How well do first-principles methods describe Cu3(PO4)2 (P-1)?

### Static dielectric constant
| source | value | notes |
|---|---|---|
| r2SCAN and HSE06 | 7.54 | calculated |
| experiment | 7.33 | polycrystal, microwave measurement at 10.18 GHz |

### Formation energy
| source | value | notes |
|---|---|---|
| r2SCAN meta-GGA | -1.668 eV/atom | calculated |
| r2SCAN+U | -1.772 eV/atom | calculated |
| r2SCAN+rVV10 | -1.707 eV/atom | calculated |
| experiment | -2231.4 kJ/mol, or -1.779 eV/atom | formation enthalpy, 298 K |

### Volume
| source | value | notes |
|---|---|---|
| r2SCAN meta-GGA | 10.95 Å³/atom | calculated |
| r2SCAN+U | 10.84 Å³/atom | calculated |
| r2SCAN+rVV10 | 10.71 Å³/atom | calculated |
| experiment | 10.82 Å³/atom | diffraction |